LiF2H (R-3m) by PET-OMat-S (machine-learned potential) -> volume 8.8 Å³/atom
Hf3NbO8 (Amm2) by PET-OMat-S (machine-learned potential) -> bulk modulus 170 GPa
Cd3S2Te (P3m1) by r²SCAN -> volume 28.5 Å³/atom
Hg2SeS (P-4m2) by PBEsol -> elastic constant C44 20.37 GPa, Poisson's ratio (Hill average) 0.383, longitudinal speed of sound in a polycrystal 3.087 km/s, transverse speed of sound in a polycrystal 1.345 km/s, elastic Debye temperature 150.4 K
AcN (P63mc), +1.5% biaxial strain in the (0001) plane by PET-OMat-S (machine-learned potential) -> volume 25.3 Å³/atom
rocksalt hafnium(IV) carbide (Fm-3m) by rVV10 -> bulk modulus 234 GPa; vs experimental value: bulk modulus = 242 GPa (room-temperature experiment of Brown et al. 1966)
rutile magnesium difluoride by LDA -> lowest optical phonon at the zone centre (negative if imaginary) 74.59 cm⁻¹, mean electronic relative permittivity 2.054, long-wavelength refractive index (mean over directions) 1.433, birefringence (extraordinary less ordinary index) 0.014; vs experimental value: electronic permittivity = 1.9 (rutile), refractive index = 1.39 (at 633 nm), size of the birefringence = 0.012 (single crystal, at 589.3 nm)
PdPtTi2Si4 (Pm), 5 GPa by revTPSS -> density of states within about 0.2 eV of the Fermi level 0.403 states/eV per atom
PdPtSi (F-43m), uniaxial strain ∥ [001]: -3% by PET-MAD-S 1.6 (machine-learned potential) -> lowest optical phonon at the zone centre (negative if imaginary) 162.5 cm⁻¹
ordered AlAs0.5P0.5 (P-4m2), uniaxial strain ∥ [110]: -1.5% by PBE -> mean transverse strain 0.498 %
ordered ZnS0.5Te0.5 (R3m), uniaxial [0001] strain of +2.25%, laterally clamped by PBEsol -> lowest optical phonon at the zone centre (negative if imaginary) 52.82 cm⁻¹
arsenolamprite (arsenic), uniaxial strain ∥ [001]: -1.5% by PBE+D3(BJ) -> volume 21.5 Å³/atom; vs experimental value: unstrained As (Cmce): volume = 22.13 Å³/atom (diffraction)